orthorhombic AlSc2Si in Amm2, orthorhombic / DFT-r2SCAN / r2SCAN λ⟨ω²⟩ with spin-orbit correction where applied 193 meV² / logarithmic moment ω_log of the Eliashberg spectral function at the r2SCAN level, after any spin-orbit correction 24.0 meV / clean-limit depairing current density 0.00 MA/cm²
HgIn4Te3 in P2/c / r2SCAN+rVV10 / formation enthalpy -0.29 eV per atom
monoclinic lithium orthoantimonate in P2/c, monoclinic / r2SCAN+rVV10 / atomic volume 9.3 Å³ per atom [measured: volume = 9.49 Å³/atom (293 K, diffraction)]
tetragonal BeMgTe2 in I-42d, tetragonal / Boltzmann equation in r2SCAN+rVV10 / ratio of maximum to minimum directional lattice thermal conductivity at 300 K from the Boltzmann transport equation with the r2SCAN functional 1.13 / smallest principal value of the lattice thermal conductivity tensor at 300 K from the Boltzmann transport equation with r²SCAN 14.19 W/(m·K) / mean phonon Γ/ω (r2SCAN+vdW, 300 K) 0.5 % / average lattice thermal conductivity at 300 K from the Boltzmann transport equation with r2SCAN 15.38 W/(m·K)
rock-salt BaTe in Fm-3m / Boltzmann equation in the hybrid HSE06 / fractional contribution of the wave-like channel to κph at T = 300 K (BTE, HSE06 force constants) 0.61 % / max-to-min anisotropy ratio of the phonon thermal conductivity at 300 K from HSE06 BTE calculations 1.00 / lowest principal lattice thermal conductivity κ_lat at T = 300 K with the HSE06 hybrid functional 7.40 W/(m·K) / average phonon linewidth-to-frequency ratio at 300 K from the Boltzmann transport equation with HSE06 1.08 % / average lattice thermal conductivity at 300 K from the Boltzmann transport equation (HSE06) 7.39 W/(m·K)
monoclinic Cr3S2Te2 in C2/m, monoclinic, double counting: fixed, bands: r2scan, kelvin: 600 / r2SCAN+DMFT at 600 K with no U on the anions and a fixed double counting, paramagnetic, with an assumed rate for phonons / paramagnetic ρ_DMFT(600 K) 432 μΩ·cm / paramagnetic-state thermoelectric power at 600 K from dynamical mean-field theory -11.4 μV/K
tetragonal BaGeLi2Te4 in I-42m, tetragonal / DFT-HSE06 / κ_lat (a axis, 300 K, HSE06 BTE) 1.69 W/(m·K) / lattice thermal conductivity along the b axis at 300 K from the Boltzmann transport equation with HSE06 1.69 W/(m·K) / component of the lattice thermal conductivity tensor along c at 300 K (DFT-HSE06, BTE) 1.23 W/(m·K) / cutoff MFP giving half of the total lattice thermal conductivity at 300 K by the BTE with the HSE06 hybrid functional 16.5 nm / isotropic average of κl at 300 K in the absence of isotopic disorder (HSE06 Boltzmann transport calculation) 1.56 W/(m·K) / relative weight of the four-phonon channel in the scattering of phonons that carry heat, from HSE06-based Boltzmann transport at 300 K 11.3 %
orthorhombic yttrium(III) telluride in Fddd, orthorhombic / AMSET without the carriers' screening of phonons (r2SCAN's bands fitted to HSE06's, with spin-orbit coupling) / fraction of electron scattering due to polar phonons in the pure crystal at 600 K 97 % / n-type power factor anisotropy at 600 K (AMSET, best-axis peak over worst-axis value at the same doping) 1.2 / (S²σ)_max along the best-performing axis (n-type, T = 600 K, AMSET) 15.5 μW/(cm K²) / AMSET n-type conductivity at 600 K for n = 10¹⁹ cm⁻³ 43 S/cm / electron mobility at n = 10¹⁹ cm⁻³ and 600 K (AMSET) 27 cm²/(V s)
orthorhombic Hg3I2 in Fdd2, orthorhombic / r2SCAN+D4 / magnetic moment per atom 0.00 μB/atom
tetragonal Fe4Ni5 in I4/mmm, tetragonal, j: 0.3, double counting: fixed, bands: r2scan, kelvin: 600 / r2SCAN+DMFT at 600 K with J = 0.3 eV and a fixed double counting / relative change in resistivity for a tenfold reduction in the assumed scattering rate 46 %
Hf5Zr2N2 in C2/m / Eliashberg theory (on r2SCAN's linear response, with PBEsol's spin-orbit correction) / Sommerfeld coefficient γ (r2SCAN, SOC-corrected where applicable) 34.47 mJ/(mol K²) / anisotropic Migdal–Eliashberg critical temperature Tc (r²SCAN, SOC-corrected where applicable) 6.1 K / EPC constant λ 0.81 / r2SCAN superconducting transition temperature from isotropic Eliashberg theory including any spin-orbit correction 5.7 K / relative spread of the superconducting gap over the Fermi surface (r2SCAN, with any SOC correction) 38 % / London magnetic penetration depth of the defect-free crystal (r2SCAN plus any SOC correction) 112 nm
orthorhombic CScTa in Pmmn, orthorhombic / the Boltzmann equation for a metal (r2SCAN, scaled by Ziman's formula, with PBEsol's spin-orbit correction) / ρph(77 K) from Ziman's formula (r2SCAN, with any SOC correction) 2.57 μΩ·cm
orthorhombic AlHf3O in Cmcm, orthorhombic / r2SCAN, for the best-conducting or the mean polarisation (remark: above a zero of ε1 at 1.43 eV that is too damped to count) / lowest plasmon energy (best-conducting or mean polarization) 17.35 eV
hexagonal InPt2Y in P6_3/mmc, hexagonal / DFT-PBEsol / logarithmically averaged phonon energy ħω_log 10.6 meV / intrinsic London penetration depth 50 nm / clean-limit coherence length 2163 nm / λ⟨ω²⟩ 66 meV²
trigonal AsNOTh2 in P3m1, trigonal / DFT-r2SCAN / ρ_calc 9.47 g cm⁻³ / energy relative to competing phases -25 meV atom⁻¹ / cohesive energy 7.02 eV per atom
hexagonal sodium diselenide in P6_3/mmc, hexagonal / r2SCAN+rVV10 / calculated energy gap 0.82 eV
monoclinic cesium trifluoromethoxide in P2_1/c, monoclinic / HSE06+D3 / atomic volume 18.0 Å³ per atom
orthorhombic CN4Sr4 in Pnma, orthorhombic / DFT-HSE06 / calculated Eg (direct) 2.31 eV / calculated fundamental gap including spin–orbit effects 2.21 eV / ρ_calc 4.08 g cm⁻³ / energy relative to competing phases -2 meV atom⁻¹
orthorhombic BCaO4Sc in Pnma, orthorhombic / DFT-r2SCAN / ρ_calc 3.29 g cm⁻³ / energy relative to competing phases -12 meV atom⁻¹ / cohesive energy 6.74 eV per atom
rhombohedral CuNi2Si4 in R-3m, rhombohedral / DFT-r2SCAN / K0 152 GPa
orthorhombic Ca2GaSn in Amm2, orthorhombic / the bands' velocities (r2SCAN, with PBEsol's spin-orbit correction) / plasma energy ħω_p (r2SCAN) 2.56 eV
cubic Gd3Ni6Si2 in Im-3m, cubic, (110) surface / DFT-r2SCAN / surface formation energy 1.54 J/m^2
monoclinic C4O3Zr8 in C2/m, monoclinic / linear response in r2SCAN / EPC constant λ 0.54
hexagonal Cd4Ga2O7 in P6_3/mmc, hexagonal / DFT-HSE06 / calculated Eg (direct) 0.79 eV